{"compound": "CoPt2Zn", "space_group": "P4/mmm", "system": "(111) surface", "method": "r2SCAN", "remark": "on (111), next to Co, Pt and Zn", "energy of O2's fragments side by side in r2SCAN [eV]": -3.69}
{"compound": "La₄NiO₈", "space_group": "#65", "method": "r2SCAN+U", "elongation of the equilibrium shape": 1.06, "flatness of the equilibrium shape": 1.04, "share of the equilibrium shape on its main form of face [%]": 35, "mean surface energy of the equilibrium shape [J/m²]": 0.91, "formation energy of a 5 nm particle [eV per atom]": -2.969, "sphericity of the equilibrium shape": 0.93}
{"compound": "Cu₂NiAl(001)", "space_group": "#51", "method": "r2SCAN", "adsorption energy of H by r2SCAN [eV]": -0.36, "adsorption energy of CH3 by r2SCAN [eV]": 0.73, "adsorption energy of H less that of CH3 by r2SCAN [eV]": -1.09}
{"compound": "Sr₆PtTi₅O₁₈", "space_group": "#147", "method": "r2SCAN", "density [g/cm³]": 5.77, "energy above competing phases [meV/atom]": -1, "cohesive energy [eV/atom]": 6.20}
{"compound": "HgMnTeO6", "space_group": "P-31c", "method": "r2SCAN", "net magnetic moment [μB/atom]": 0.00}
{"compound": "CsBa₂Sr(CN₂)(N₃)F₄", "space_group": "#67", "method": "r2SCAN+rVV10", "shear modulus [GPa]": 17, "Young's modulus [GPa]": 46}
{"compound": "Na₂Zn₇Sn₂As₈", "space_group": "#115", "method": "HSE06", "computed band gap [eV]": 0.47}
{"compound": "CaPdAs", "space_group": "I41md", "system": "(116) surface", "method": "r2SCAN", "remark": "on the Pd side of (116), with the saddle 0.21 eV below the gas", "barrier to splitting gaseous H2 in r2SCAN [eV]": 0}
{"compound": "Hf₂₆Ta₂Mo₄C₁₉N₁₃", "space_group": "#123", "method": "r2SCAN", "density [g/cm³]": 12.70, "cohesive energy [eV/atom]": 7.73, "states at Fermi level [per eV per atom]": 0.23}
{"compound": "TiTaC", "space_group": "#2", "method": "PBEsol", "bulk modulus [GPa]": 204}
{"compound": "CsCa₃O", "space_group": "#99", "method": "r2SCAN", "density [g/cm³]": 2.00, "energy above competing phases [meV/atom]": 58, "cohesive energy [eV/atom]": 3.18, "states at Fermi level [per eV per atom]": 0.68}
{"compound": "PtCuBe4", "space_group": "F-43m", "method": "r2SCAN", "volume [Å³/atom]": 9.4}
{"compound": "Y2ZnSe4", "space_group": "Fd-3m", "method": "r2SCAN", "net magnetic moment [μB/atom]": 0.00}
{"compound": "copper(I) phosphide (Cu₃P)", "space_group": "#221", "measured": "Cu3P (P63cm): volume 12.61 Å³/atom (diffraction)", "method": "HSE06", "volume [Å³/atom]": 21.4}
{"compound": "Zn4PtO6", "space_group": "Immm", "method": "HSE06", "net magnetic moment [μB/atom]": 0.00}
{"compound": "defect chalcopyrite cadmium gallium selenide", "measured": "volume 25.28 Å³/atom (diffraction)", "method": "r2SCAN+rVV10", "volume [Å³/atom]": 25.5}
{"compound": "Cd5(SH)2S3BrCl", "space_group": "Pmn21", "system": "start: r²SCAN", "method": "GW (G₀W₀@r2SCAN)", "computed band gap [eV]": 3.03}
{"compound": "Tl₂Th₂O₅", "space_group": "#12", "method": "r2SCAN", "net magnetic moment [μB/atom]": 0.00}
{"compound": "CsSiAsTe", "space_group": "#15", "method": "r2SCAN", "density [g/cm³]": 4.28, "cohesive energy [eV/atom]": 3.17}
{"compound": "lanthanum magnesium pentaborate (LaMgB₅O₁₀)", "space_group": "#14", "method": "r2SCAN", "shear modulus [GPa]": 80, "Young's modulus [GPa]": 204}
{"compound": "beryllium aluminate (BeAl₂O₄)", "space_group": "#227", "measured": "BeAl2O4 (Pnma): bulk modulus 242 GPa", "method": "PBEsol", "bulk modulus [GPa]": 215}
{"compound": "SrIn₂Se₂S₂", "space_group": "#66", "method": "HSEsol", "formation energy [eV/atom]": -1.18}
{"compound": "Zn₃Te₂Se", "space_group": "#9", "system": "Sb_Te", "method": "the study of a defect (r2SCAN+rVV10, against HSE06's band edges, with one trapped carrier's self-interaction removed)", "defect's formation energy in mid-gap, under the growth that favours it [eV]": 0.26}
{"compound": "ThZrO₄(111̄)", "space_group": "#13", "method": "r2SCAN", "surface energy [J/m2]": 0.99}
{"compound": "Tl₃ScIn₂Se₆", "space_group": "#164", "method": "the study of doping limits (r2SCAN+rVV10, against HSE06's band edges)", "n-type doping limit below the conduction-band bottom [eV]": -0.01, "p-type doping limit above the valence-band top [eV]": -0.82}
{"compound": "NaLiCuAl₄Si₂", "space_group": "#107", "method": "r2SCAN", "bulk modulus [GPa]": 55}
{"compound": "YCo₂Al", "space_group": "#51", "method": "r2SCAN", "remark": "the magnetic order is undecided", "net magnetic moment [μB/atom]": 0.81}
{"compound": "Er6PtI10", "space_group": "P-1", "method": "r2SCAN+rVV10", "formation energy [eV/atom]": -1.48}
{"compound": "TlGa2AlAs4", "space_group": "I-4", "method": "HSE06", "computed least direct gap [eV]": 0.90, "computed band gap with spin-orbit coupling [eV]": 0.77}
{"compound": "Hf₂TaOs₄In", "space_group": "#123", "system": "dilute solid solution of copper", "method": "r2SCAN", "heat of solution of Cu [eV]": 1.12, "heat of solution of Cu at saturation [eV]": 1.17, "change of volume by one atom of Cu [Å³]": -0.6, "excess of the heat at saturation over that from the element [eV]": 0.05}
{"compound": "Li₆Hg₃Al₄SiS₁₄(0001)", "space_group": "#143", "method": "r2SCAN", "surface energy [J/m2]": 0.44}
{"compound": "TaNbSi₄(112̄2)", "space_group": "#180", "method": "BEEF-vdW, on RPBE's structures", "adsorption energy of H by BEEF-vdW [eV]": -0.27}